Benchmark for KBi(IO3)3(OH) (P-1)

Volume. Experiment gives 15.04 Å³/atom (293 K, diffraction). Calculations give 15.56 Å³/atom with r²SCAN and 15.47 Å³/atom with r²SCANh.